Calculated properties

crystal  space group  system  theory  remark  result  experimental value
rhombohedral ZnTaWN$_{3}$  R3m  -  r2SCAN+rVV10  -  magnetization M 0.00 μB/atom  -
tetragonal germanium(IV) selenide  P4$_{2}$/nmc  -  r2SCAN+rVV10  -  ΔH$_{f}$ -0.27 eV/atom  GeSe2 (phase not stated): formation enthalpy -93.2 kJ/mol (single crystal, 298.15 K, mean of two discrepant calorimetric methods, uncertainty 12 kJ/mol, fluorine combustion)
Ti3Nb3W2O16  C2  -  optB86b-vdW  -  atomic volume 11.2 Å^3/atom  -
cubic perovskite strontium manganese trioxide  -  temperature: 300  Boltzmann equation in the hybrid HSE06  without scattering by spins  orientation-averaged phonon thermal conductivity at room temperature calculated with the HSE06 hybrid functional 10.7 W/(m·K); smallest principal value of the HSE06 BTE lattice thermal conductivity tensor at room temperature 10.68 W/(m·K); highest-to-lowest directional ratio of lattice thermal conductivity κ$_{l}$ at room temperature obtained by solving the BTE with HSE06 1.00  -
monoclinic NaAgGaAlO$_{4}$  P2$_{1}$  -  r2SCAN+rVV10  -  ΔH$_{f}$ -2.10 eV/atom  -
monoclinic RbKFe$_{2}$Si$_{2}$O$_{8}$  P2$_{1}$  -  r2SCAN+U+rVV10  -  highest magnetic moment on any atom 3.81 μ_B; μ$_{0M}$ 0.00 T; E(lowest non-FM order) − E(FM) -6.8 meV per magnetic atom  -
KTaO3  Pm-3m  temperature: 300  Boltzmann equation in r2SCAN  -  orientationally averaged κ$_{lat}$ at room temperature from r2SCAN 9.6 W/(m·K); minimum over directions of the lattice thermal conductivity κ$_{l}$ at room temperature from r2SCAN Boltzmann transport 9.56 W/(m·K); r2SCAN Boltzmann-transport lattice thermal conductivity anisotropy (highest/lowest direction) at room temperature 1.00; mean phonon Γ/ω at room temperature (r2SCAN BTE) 2.52 %; relative coherence contribution to the lattice thermal conductivity at room temperature (BTE, r2SCAN) 6.63 %  thermal conductivity 13.1 W/(m K) (300 K)
trigonal Sn$_{2}$GeTe$_{3}$  P3$_{1}$  -  AMSET without the carriers' screening of phonons (r2SCAN's bands fitted to HSE06's, with spin-orbit coupling)  -  AMSET carrier mobility at an n-type doping level of 10¹⁹ cm⁻³ and T = 600 K 175 cm²/Vs  -
Na3BO3  P63/m  -  HSE  -  calculated direct band gap 4.45 eV  -
rhombohedral MgAlAsSe  R3m  -  r2SCAN+rVV10  -  shear modulus of elasticity 28 GPa; modulus of elasticity 72 GPa  -
tetragonal Sr$_{2}$GeAs$_{4}$  I$\bar{4}$2d  -  r2SCAN+rVV10  -  ΔH$_{f}$ -0.76 eV/atom  -
trigonal Bi$_{2}$TeSe$_{2}$  P$\bar{3}$m1  -  r²SCAN  -  bulk modulus K 23 GPa  -
MgGa2SiN4  I-42m  -  HSE  -  calculated direct band gap 4.38 eV; crystal density 4.71 g/cc; signed distance to the hull of all other phases (positive above) 30 meV atom⁻¹  -
trigonal Tc$_{3}$CO  P$\bar{3}$m1  -  Meep, on r2SCAN  -  polarization extinction ratio (PER) of the wire grid at 365 nm 46.0 dB; transmission of the wire grid at 365 nm 61 %  -
rhombohedral Sc$_{3}$InO$_{6}$  R$\bar{3}$  -  r²SCAN  -  ΔH$_{f}$ -3.30 eV/atom  -
Mo5Ge3  I4/mcm  -  r²SCAN  -  increase in Raman shift of the highest-energy Raman-allowed mode under a linear compression of 1% 17.8 cm⁻¹  -
monoclinic Tl$_{2}$Sn$_{2}$TeS$_{4}$  C2/c  (111) slab  r2SCAN+rVV10  -  surface energy 0.37 J m-2  -
tetragonal InPCl$_{8}$  I$\bar{4}$  -  r2SCAN+rVV10  -  magnetization M 0.00 μB/atom  -
monoclinic BaCaTiO$_{4}$  P2$_{1}$/c  -  r²SCAN  -  ΔH$_{f}$ -3.29 eV/atom  -
hexagonal KMo$_{3}$S$_{3}$  P6$_{3}$/m  -  r²SCAN  -  magnetization M 0.00 μB/atom  -
tetragonal CuBe$_{2}$AlTe$_{4}$  I$\bar{4}$2m  -  r2SCAN+rVV10  -  ΔH$_{f}$ -0.41 eV/atom  -
orthorhombic tricesium phosphate  Pnma  (100) slab  r²SCAN  -  surface energy 0.20 J m-2  -
trigonal Ta$_{4}$Al$_{2}$C$_{5}$  P$\bar{3}$m1  -  GGA-PBEsol  -  atomic volume 11.4 Å^3/atom  -
orthorhombic lead tetroxide  Pbam  -  r²SCAN  -  magnetization M 0.00 μB/atom  -
Y2Fe3Al  R-3m  -  r²SCAN  -  highest magnetic moment on any atom 2.59 μ_B; μ$_{0M}$ 0.00 T; Fermi-level spin polarization magnitude 0.00 %; E(lowest non-FM order) − E(FM) -83 meV per magnetic atom  -
cubic Cs$_{2}$HgCdF$_{6}$  Fm$\bar{3}$m  (110) slab  r²SCAN  -  surface energy 0.45 J m-2  -
triclinic Tl$_{2}$PtAs$_{4}$Se$_{8}$  P$\bar{1}$  (01$\bar{1}$) slab  r2SCAN+rVV10  -  surface energy 0.31 J m-2  -
cubic MgTi$_{3}$N$_{4}$  Pm$\bar{3}$m  -  r²SCAN  -  current spin polarisation (positive for majority spin) 0.00 %; smallest principal value of the plasma frequency tensor 5.61 eV; maximum plasma frequency over all directions 5.61 eV; electron mean free path–resistivity product λρ_0 11.0 10⁻¹⁶ Ω m²; minimum ρλ over the transport axes 11.0 10⁻¹⁶ Ω m²; product of bulk resistivity and mean free path along the least favourable axis 11.0 10⁻¹⁶ Ω m²  -
rhombohedral Zr$_{8}$Re  R$\bar{3}$  (0001) slab  r²SCAN  -  work function φ 3.03 eV  -
K5MnZrNbO5F6  P4  -  r2SCAN+U+rVV10  -  shear modulus of elasticity 39 GPa; modulus of elasticity 102 GPa  -
orthorhombic aluminium antimonate  Cmmm  gap: G0W0, wavelength: 589, thickness: 500  r²SCAN  -  calculated Kane energy at the minimum direct band gap 0.00 eV  -
trigonal SrAs$_{2}$O$_{6}$  P$\bar{3}$1m  -  HSE06 with spin-orbit coupling where it matters, over all directions  -  m$_{e}$* 0.46 mₑ  -